When I2 Li4 Pb1 Se2 [P4/mmm] is calculated with PBE, the bulk modulus is 23 GPa.
We ran MACE-MPA-0 (machine-learned potential) on Co3 Ge1 Ni3 Si2 [Pm] and found that its bulk modulus is 184 GPa.
When Ir1 Nb1 Pt1 W1 [Pmm2] is calculated with MACE-MPA-0 (machine-learned potential), the bulk modulus is 311 GPa.
Experimentally, BeTe (zinc blende (B3), F-43m) has a bulk modulus of 66.8 GPa (powder, 300 K). When NiAs-type BeTe [P63/mmc] is calculated with PBE (remark: doubtful), the bulk modulus is 98 GPa.
We ran PET-OMat-S (machine-learned potential) on Cl6 Cs2 Pb1 V1 [Fm-3m] (lattice parameters set to Cs2VPbBr6 values) and found that its bulk modulus is 12 GPa.
As measured, Mo (Im-3m) has a bulk modulus of 267 GPa. When molybdenum (Mo) is calculated with MS2, the bulk modulus is 278 GPa.
When C1 Hf1 N1 Nb1 [P3m1] is calculated with PET-OMat-S (machine-learned potential), the bulk modulus is 246 GPa.
When yttrium indium oxide (YInO3) [R3c] is calculated with MACE-MPA-0 (machine-learned potential), the bulk modulus is 145 GPa.
We ran PBE on mercury(II) chloride (HgCl2) [I-42d] (remark: doubtful: it relaxed to a cell whose proportions differ from the given one's by over 8%) and found that its bulk modulus is 3 GPa.
When In2AlSb3 [P3m1] is calculated with LDA, the bulk modulus is 50 GPa.
Experimentally, MgSiO3 (R-3) has a bulk modulus of 212 GPa (ilmenite, adiabatic). We ran PBE on akimotoite (MgSiO3) [R-3] and found that its bulk modulus is 188 GPa.
We ran PET-OMat-S+D3(BJ) (machine-learned potential) on Bi3TeSe2 [P-3m1] and found that its bulk modulus is 39 GPa.